{"compound": "hexagonal close-packed iridium", "method": "LAK", "electronic DOS in a window of about ±0.2 eV centered on the Fermi energy [states/eV per atom]": 1.161, "Fermi velocity averaged over the Fermi surface [10⁵ m/s]": 5.404}
{"compound": "ordered Sn₀.₅Ge₀.₂₅Si₀.₂₅", "space_group": "P4̄m2", "system": "uniaxially strained by +0.5% along [110]", "method": "PET-OMAD-S (machine-learned potential)", "cell volume per atom [Å³/atom]": 28}
{"compound": "O3-sodium cobalt oxide", "method": "B3LYP", "remark": "doubtful: the step to a band edge, which was taken from another method's bands, may not hold here", "calculated Eg [eV]": 4.1}
{"compound": "SnO2", "space_group": "P6222", "method": "DFT (r2SCAN)", "cell volume per atom [Å³/atom]": 23, "observed": "SnO2 (P42/mnm): volume 11.91 Å³/atom (diffraction)"}
{"compound": "In2AlP2As", "space_group": "P3m1", "system": "on the lattice of Ga2AlP2As", "method": "MS2", "calculated minimum direct band gap [eV]": 1.762}
{"compound": "cubic lanthanum titanium trioxide", "space_group": "Pm3̄m", "method": "DFT (PBE)", "electronic DOS in a window of about ±0.2 eV centered on the Fermi energy [states/eV per atom]": 0.417}
{"compound": "CuPt-ordered GaP₀.₅As₀.₅", "system": "uniaxially strained by +3% along [0001]", "method": "MACE-MPA-0 (machine-learned potential)", "energy relative to the unstrained structure [meV per atom]": 7.303, "tension-positive uniaxial stress [GPa]": 3.502}
{"compound": "Mg₂SO", "space_group": "P4/mmm", "system": "(001) biaxial strain, ε = +0.5%", "method": "BLYP", "cell volume per atom [Å³/atom]": 15}
{"compound": "ordered Mg₀.₅Zn₀.₅S₀.₂₅Se₀.₇₅", "space_group": "P3m1", "system": "(0001) biaxial strain, ε = +0.5%", "method": "DFT (PBEsol)", "lattice constant a [Å]": 4.059, "unit cell dimension c [Å]": 13.18, "calculated density [g/cm^3]": 3.960, "avg. NN distance rNN [Å]": 2.442, "smallest first-neighbour distance of zinc [Å]": 2.325, "maximum first-shell bond length around zinc [Å]": 2.473}
{"compound": "cubic cesium lead fluoride", "space_group": "Pm3̄m", "method": "DFT (LDA)", "average electron effective mass [m_0]": 0.41}
{"compound": "CrTaSe4", "space_group": "Cmmm", "method": "DFT (PBE)", "formation energy [eV per atom]": -0.5}
{"compound": "SnSi3C2Ge2", "space_group": "P3m1", "method": "GFN1-xTB (tight binding)", "lowest optical phonon frequency at Γ (imaginary shown as negative) [cm-1]": 31.53}